formula & symmetry & case & theory & remark & result & lab value \\
\hline
LaBi5O9 & Cm & (0 1 0) surface plane & r2SCAN+rVV10 & perhaps lowered by a distortion & surface energy per unit area 0.47 J m⁻² & - \\
Cu2ZnSiTeSe3 & P1 & - & r2SCAN+rVV10 & - & magnetic moment per atom 0.00 Bohr magnetons per atom & - \\
Bi2Al4O9 & Pbam & - & r²SCAN & - & K_0 122 GPa & bulk modulus 122 GPa (synchrotron powder XRD in diamond anvil cell) \\
pseudowollastonite-type SrGeO3 & C2/c & - & r2SCANh & - & computed smallest valence-to-conduction band separation at the same k-point 5.12 eV; mass density 4.35 g/cm3; E_compound − E_competing phases -36 meV atom⁻¹ & SrGeO3 (cubic perovskite, Pm-3m): smallest direct gap 3.5 eV; SrGeO3 (triclinic, P-1): density 4.47 g/cm³ (direct density measurement) \\
zinc blende AlN & - & - & HSE06 & - & κ_L along the highest-κ_L direction (BTE, HSE06, 300 K) 313.63 W m⁻¹ K⁻¹; Δκ_L/κ_L from natural to isotopically pure composition (HSE06, 300 K) 0.1 % & - \\
rock salt MgS & Fm-3m & - & AMSET (on r2SCAN's bands) & - & electron drift mobility in the photodiode 87.3 cm²/(V s); hole mobility in the photodiode 14.0 cm²/(V s) & - \\
Zr3Ag4Zn2 & Cccm & (1 1 1) surface plane & r2SCAN+rVV10 & - & surface energy per unit area 1.85 J m⁻² & - \\
TlSrCl3 & Cmcm & - & r2SCAN+rVV10 & - & E_f -2.21 eV atom⁻¹ & - \\
Ag6IrF12 & R-3 & - & r²SCAN & - & volume per atom 14.9 A^3/atom & - \\
Ca2ZnSi & Amm2 & - & r²SCAN & - & shear modulus G 32 GPa; Young's modulus 77 GPa & - \\
Hf5C4N & Immm & - & r²SCAN & - & spectral bandwidth of optical hyperbolicity 0.00 eV; C*_ab 2; lightness L* 67.2; a* (+ red, − green) 0.00; CIELAB b* 2; lowest plasma energy ħω_p over all polarisations 3.94 eV & - \\
Cu2MgSiS4 & I-42m & - & Boltzmann equation in r2SCAN & - & ratio of largest to smallest principal lattice thermal conductivity at room temperature from the phonon Boltzmann equation at the r²SCAN level 1.25; minimum over directions of the lattice thermal conductivity κ_l at room temperature from r2SCAN Boltzmann transport 5.05 W m⁻¹ K⁻¹; average frequency-normalised phonon broadening at room temperature at the r2SCAN level 2.7 %; average κ_L at room temperature (BTE, r2SCAN) 5.90 W m⁻¹ K⁻¹ & - \\